formula; symmetry; system; experimental value; functional; remark; result
TiO2; Fd-3m, No. 227; -; TiO2 (P42/mnm): volume = 10.38 Å³/atom (diffraction); rigid-ion Morse (force field); -; average volume per atom 23.3 Å³ per atom
RhSi; P2_1/c, No. 14; uniaxial [001] strain of -1.2%; -; DFT-PBE; -; "total energy per atom referenced to zero strain 1.459 meV per atom; uniaxial normal stress (compression negative) -2.736 GPa"
rock-salt LaAs; Fm-3m; -; bulk modulus = 92 GPa; DFT-PBE; -; bulk modulus K 66 GPa
Al6Te3SeS2; -; sheet; -; DFT (r2SCAN); doubtful; ionisation energy 5.71 eV
ordered Na0.5Li0.5TaO3; P4/mmm, No. 123; -; -; DFT (r2SCAN); -; average volume per atom 12.3 Å³ per atom
V6FeNi; Pm-3, No. 200; -; -; DFT (r2SCAN); -; electronic density of states near the Fermi level (within about 0.2 eV) 0.762 states/eV per atom
CuIn2Se3Br; P1, No. 1; -; -; DFT-PBE; -; longest Br–neighbour distance in the first coordination sphere 2.754 Å
LaNi2; P6/mmm; on the lattice of LaAg2; -; DFT-PBEsol; without LO-TO splitting; maximum zone-center phonon frequency (no LO-TO splitting) 121 cm⁻¹
ordered Ga0.25Al0.75N; P-4m2, No. 115; 5 GPa; -; DFT-PBEsol; -; "lowest optical phonon frequency at Γ (imaginary shown as negative) 182.7 cm⁻¹; average ε∞ 4.837; n∞ (orientational average) 2.199; optical anisotropy Δn (ne − no) 0.000"
ordered AlP0.5As0.5; Pmn2_1, No. 31; (001) biaxial strain, ε = +0.8%; -; DFT-PBEsol; -; "longest Al–neighbour distance in the first coordination sphere 2.465 Å; strain along the (001) plane normal -0.406 %"
ordered Mg0.5Zn0.5Se; P3m1, No. 156; -; -; DFT (LDA); -; mh* (harmonic average over directions) 0.317 mₑ
wurtzite HgSe; P63mc; on the lattice of CdSe; unstrained HgSe (F-43m): band gap = 0.0 eV (zero-gap material); hybrid DFT (HSE06); -; calculated E_gap 0.00 eV
WRh; P-6m2, No. 187; -; -; DFT-PBEsol; -; "electronic density of states near the Fermi level (within about 0.2 eV) 0.834 states/eV per atom; mean Fermi velocity ⟨vF⟩ 4.935 10⁵ m/s; G_VRH 118.5 GPa; Young's modulus (Voigt–Reuss–Hill average) 315.5 GPa; C11 441.5 GPa; C12 284.5 GPa"
CaAl2PbO6; P4/mmm; at 1.5 GPa; -; DFT (r2SCAN); -; "lattice parameter along the a axis 3.724 Å; lattice constant c 7.472 Å; D_calc 6.367 g/cc; mean nearest-neighbor separation 2.012 Å; mean Ca-site bond distance (CN = 12) 2.643 Å"
Ti2PtCo; P4/mmm; -; -; DFT-PBE; -; electronic density of states near the Fermi level (within about 0.2 eV) 1.264 states/eV per atom
alpha-quartz SiO2; P3221; -; volume = 12.56 Å³/atom (diffraction); PET-OMat-S+D3(BJ) (machine-learned potential); -; average volume per atom 12.6 Å³ per atom
TaSe2; R-3m; -; -; PBE+D3(BJ); -; ρλ along the c-axis 42.04 10⁻¹⁶ Ω m²
Heusler TiFe2Sn; -; ε_biax = -2.4% in the (001) plane, all other strains zero; -; DFT-PBEsol; -; "electronic density of states near the Fermi level (within about 0.2 eV) 0.232 states/eV per atom; mean Fermi velocity ⟨vF⟩ 1.638 10⁵ m/s; total energy per atom referenced to zero strain 26.74 meV per atom; mean biaxial stress (tension positive) -13.32 GPa"
Ge2BiSbTe5; R3m, No. 160; -; -; rev-vdW-DF2; -; average volume per atom 31.3 Å³ per atom
A-type Y2O3; -; (10-10) biaxial strain, ε = +1%; unstrained Y2O3 (Ia-3): highest zone-centre phonon = 592 cm⁻¹ (powder, Raman); DFT-PBEsol; without LO-TO splitting; maximum zone-center phonon frequency (no LO-TO splitting) 507 cm⁻¹
MnZrO3; R-3; -; -; DFT (r2SCAN); doubtful; mh* (harmonic average over directions) 3.788 mₑ
W5Mo2C7; Cm, No. 8; -; -; PET-OMAD-S (machine-learned potential); -; bulk modulus K 355 GPa
ordered MgGe0.5Si0.5O3; R3, No. 146; R3 ordering, 100% unlike pairs; -; rigid-ion Morse (force field); -; energy difference ΔE with respect to the R3 arrangement having 25% dissimilar-atom pairs -11.91 meV per atom
ordered InGa0.5Al0.5O3; Cm, No. 8; -; -; PBE+D3; -; electron effective mass 0.20 mₑ